Computed values

## Ge$_3$Bi$_2$S$_6$ (Cm, No. 8), As incorporated on the S sublattice (site 3 of 6), 1 out of 18
r2SCAN+rVV10 results
unit cell dimension a: 6.645 Å
b: 3.837 Å
unit-cell parameter c: 19.97 Å
mean distance between the dopant and its 3 nearest neighbours: 2.781 Å
atomic volume change ΔΩ/Ω$_0$: 0.108 %

## BaTiO3 (Amm2), Cs substituting for Ba, 1 in 8
r²SCAN results
unit cell dimension a: 3.957 Å
b: 5.766 Å
unit-cell parameter c: 5.808 Å
mean distance between the dopant and its 12 nearest neighbours: 2.942 Å
atomic volume change ΔΩ/Ω$_0$: 1.747 %

## Hf$_2$TiVO$_8$ (Pmmm, No. 47), Ta incorporated on the Hf sublattice (site 1 of 2), 1 out of 6
PBEsol results
unit cell dimension a: 3.083 Å
b: 6.591 Å
unit-cell parameter c: 6.617 Å
mean distance between the dopant and its 6 nearest neighbours: 1.986 Å
atomic volume change ΔΩ/Ω$_0$: -0.313 %

## AgHg$_2$TlS$_4$ (I$\bar{4}$2m, No. 121), Bi incorporated on the Hg sublattice, 25% Bi doping
r²SCAN results
unit cell dimension a: 5.982 Å
unit-cell parameter c: 12.13 Å
mean distance between the dopant and its 4 nearest neighbours: 2.720 Å
atomic volume change ΔΩ/Ω$_0$: 4.870 %

## YFePd$_6$ (P4/mmm, No. 123)
r²SCAN results
unit cell dimension a: 4.001 Å
unit-cell parameter c: 7.897 Å

## scandium monotelluride (P6$_3$/mmc, No. 194)
r²SCAN results
unit cell dimension a: 4.130 Å
unit-cell parameter c: 13.76 Å
experimental value: a = 4.097, c = 13.602 Å (293 K, diffraction)

## Ga$_8$NAs$_7$ (R3, No. 146)
r²SCAN results
unit cell dimension a: 9.579 Å
unit-cell parameter c: 11.83 Å
density: 5.810 g cm⁻³
average nearest-neighbor distance ⟨d$_{NN}$⟩: 2.293 Å
mean nearest-neighbour distance of Ga: 2.227 Å

## Na$_2$HgGeS$_4$ (Fmm2, No. 42)
HSE06 results
unit cell dimension a: 7.923 Å
b: 7.922 Å
unit-cell parameter c: 12.88 Å
density: 3.676 g cm⁻³
average nearest-neighbor distance ⟨d$_{NN}$⟩: 2.393 Å
average distance between Na and its 4 nearest neighbours: 2.727 Å

## CdZnSSe (Pmm2, No. 25), Ga incorporated on the Zn sublattice (site 2 of 3), 1 out of 6
r²SCAN results
unit cell dimension a: 4.055 Å
b: 4.115 Å
unit-cell parameter c: 17.48 Å
mean distance between the dopant and its 4 nearest neighbours: 2.438 Å
atomic volume change ΔΩ/Ω$_0$: 1.705 %

## YPSe (Cm, No. 8), C incorporated on the P sublattice (site 1 of 2), 1 out of 10
r²SCAN results
unit cell dimension a: 5.579 Å
b: 17.26 Å
unit-cell parameter c: 3.871 Å
mean distance between the dopant and its 2 nearest neighbours: 1.705 Å
atomic volume change ΔΩ/Ω$_0$: 2.687 %

## π-Mg$_3$FeAl$_9$Si$_5$, Cu incorporated on the Al sublattice (3-fold site), 1 out of 18
r²SCAN results
unit cell dimension a: 6.575 Å
unit-cell parameter c: 7.845 Å
mean distance between the dopant and its 3 nearest neighbours: 2.513 Å
atomic volume change ΔΩ/Ω$_0$: -0.116 %

## Cu$_2$ZnSnSe$_2$Te$_2$ (Fmm2, No. 42)
r²SCAN results
unit cell dimension a: 8.314 Å
b: 8.422 Å
unit-cell parameter c: 11.81 Å
density: 5.817 g cm⁻³
average nearest-neighbor distance ⟨d$_{NN}$⟩: 2.498 Å
average distance between Zn and its 4 nearest neighbours: 2.571 Å